First-principles data

AM05 gives Pd3Sc2Mg [P4/mmm] (remark: doubtful) a density of states within about 0.2 eV of the Fermi level of 0.490 states/eV per atom. hybrid DFT (HSE06) gives TlHg2CuTe4 [Cm] a volume of 33.4 Å³/atom. hybrid DFT (HSE06) gives C15 LaCo2 [Fd-3m] a formation energy of 0.06 eV/atom. r2SCAN+rVV10 predicts that BaGe2Br6 [C2/m] (using the PbGe2Br6 cell parameters) (remark: without LO-TO splitting) has a highest zone-center phonon frequency of 185 cm-1. DFT-PBEsol gives HfPdGe [P-6m2] (remark: without LO-TO splitting) a highest zone-center phonon frequency of 245 cm-1. r2SCAN+D3(BJ) gives YBi3S4Se2 [Pm] a formation energy of -0.92 eV/atom. rMS-RPBEl predicts that GaRhS [Pmn21] (uniaxial strain ∥ [010]: -2%) has a volume of 16.1 Å³/atom. DFT (r2SCAN) gives ordered Mg0.4Cd0.4Hg0.2Te [R3m] (at 1.5 gigapascals) a lowest optical phonon at the zone centre (negative if imaginary) of 17.37 cm⁻¹. DFT-PBEsol predicts that In4NAs2P [P3m1] (remark: without LO-TO splitting) has a highest zone-center phonon frequency of 496 cm-1. rVV10 gives γ-indium monoselenide (+1.5% shear deformation between [1-100] and [0001]) a lowest optical phonon at the zone centre (negative if imaginary) of 37.12 cm⁻¹. PET-MAD-S 1.6 (machine-learned potential) predicts that 15R-zinc sulfide [R3m] has a volume of 19.6 Å³/atom. Experiment gives ZnS (R3m) a volume of 19.85 Å³/atom (15-layer polytype, diffraction). DFT (r2SCAN) gives Ca2NiCu [Amm2] a density of states within about 0.2 eV of the Fermi level of 0.432 states/eV per atom, a mean Fermi velocity of 5.039 10⁵ m/s, a Drude plasma energy (mean over directions) of 3.926 eV and a resistivity times mean free path, ρλ (mean over directions) of 19.06 10⁻¹⁶ Ω m².